Calculated properties

formula, space group, system, expt., method, remark, result
IrCo2PdGa4, "C2/m, No. 12", ordered C2/m structure, -, PBEsol, -, electronic DOS in a window of about ±0.4 eV centered on the Fermi energy 0.550 states/eV per atom; spin polarization ratio near the Fermi energy 2.41 %; max. atomic spin moment m_s 0.583 Bohr magnetons; ΔE vs. R-3m order 0.270 meV per atom
KNa2VO4, "I-42m, No. 121", -, -, HSE06, -, electron band mass 1.92 m_e
W3MoO12, "I4mm, No. 107", +1% (110) biaxial strain, -, r2SCAN, doubtful, hole eff. mass (directional harmonic avg.) 1.604 m_e
Ta, "Fm-3m, No. 225", -, "Ta (P-421m): volume 18.44 Å³/atom (295 K, diffraction)", PBEsol, -, mean atomic volume 18.2 Å3/atom
1T-NbSe2, -, "+2.4% strain along the [1-100] axis, no transverse cell relaxation", -, optB88-vdW, -, electronic DOS in a window of about ±0.2 eV centered on the Fermi energy 0.666 states/eV per atom; avg. Fermi velocity v_F 4.076 10⁵ m/s
PbRhF6, R-3, on the lattice of SnRhF6, -, r2SCAN, -, electronic DOS in a window of about ±0.2 eV centered on the Fermi energy 0.677 states/eV per atom; spin polarization ratio near the Fermi energy -95.75 %; max. atomic spin moment m_s 0.618 Bohr magnetons
CuZn, "Pmmn, No. 59", -, -, HSE06, doubtful: it relaxed to a cell whose proportions differ from the given one's by over 8%, electronic DOS in a window of about ±0.2 eV centered on the Fermi energy 0.204 states/eV per atom; avg. Fermi velocity v_F 14.02 10⁵ m/s
Sn3SeTe2, "I4/mmm, No. 139", "+1.5% strain along the [001] axis, no transverse cell relaxation", -, PBEsol, -, strain energy per atom 2.604 meV per atom; longitudinal stress in uniaxial tension (+) or compression (−) 1.839 GPa
NiMo, Pm-3m, -, -, LDA, -, mean atomic volume 12.6 Å3/atom
YScAl6, P4/mmm, on the lattice of YScGa6, -, N12, -, electronic DOS in a window of about ±0.2 eV centered on the Fermi energy 0.308 states/eV per atom
Er2NO, "R-3m, No. 166", -, -, PBEsol, not the ground state, mean atomic volume 13.5 Å3/atom
1T-VTe2, "P-3m1, No. 164", -1.5% (0001) biaxial strain, unstrained VTe2 (C2/m): volume 24.47 Å³/atom (diffraction), rev-vdW-DF2, -, mean atomic volume 24.7 Å3/atom
WCu3, Fm-3m, -3.6% biaxial strain in the (001) plane, -, r²SCAN-L, -, mean atomic volume 12.8 Å3/atom
CoAu3Sn4, "P-3m1, No. 164", -, -, MACE-MPA-0 (machine-learned potential), without LO-TO splitting, ω_max(Γ) 202 cm⁻¹
BaCuPO4, "I-4, No. 82", -, -, PBEsol+D3(BJ), -, mean atomic volume 15.6 Å3/atom
Si3GeC2, "Cmc2_1, No. 36", uniaxial strain ∥ [100]: -0.5%, -, PBEsol, -, mean atomic volume 13.2 Å3/atom
BiAsS4, I-4, -, -, PBEsol, doubtful: the cell is unstable against strain in DFT, E_Hill 25.80 GPa; Hill-averaged Poisson ratio 0.363; longitudinal sound velocity v_l (polycrystalline) 3.064 km/s; polycrystalline shear wave velocity 1.422 km/s; Debye temperature (elastic) 164.5 K
PuTl3, "Pm-3m, No. 221", -, -, TM, -, electronic DOS in a window of about ±0.4 eV centered on the Fermi energy 1.800 states/eV per atom; max. atomic spin moment m_s 5.499 Bohr magnetons
Mg2KAlTe4, I-42m, -, -, r2SCAN, doubtful, hole eff. mass (directional harmonic avg.) 0.665 m_e
Ti2CrCoPt2Al2, "P4mm, No. 99", -, -, PBEsol, -, mass density 9.911 g/cm3; ⟨d_NN⟩ 2.570 Å
RbSrSb, "P6_3/mmc, No. 194", -, -, LDA, -, second-order elastic constant C33 48.57 GPa; second-order elastic constant C44 24.63 GPa; Hill-averaged Poisson ratio 0.218; longitudinal sound velocity v_l (polycrystalline) 3.543 km/s; polycrystalline shear wave velocity 2.128 km/s; Debye temperature (elastic) 216.1 K
Ti3SnN, "Cmcm, No. 63", -, -, PBEsol, -, electronic DOS in a window of about ±0.2 eV centered on the Fermi energy 0.611 states/eV per atom; Hill shear modulus 72.49 GPa; E_Hill 187.4 GPa; Hill-averaged Poisson ratio 0.293; longitudinal sound velocity v_l (polycrystalline) 6.276 km/s; polycrystalline shear wave velocity 3.398 km/s
Mo2ReS4Se2, Cm, -1.5% biaxial strain in the (001) plane, -, r²SCAN+D3(BJ), -, cell parameter a 12.40 Å; b 3.190 Å; c 9.668 Å; mass density 6.682 g/cm3; ⟨d_NN⟩ 2.412 Å; min. Se–1NN distance 2.525 Å
Cu5Hg, "Cmmm, No. 65", -, -, MACE-MPA-0 (machine-learned potential), without LO-TO splitting, ω_max(Γ) 199 cm⁻¹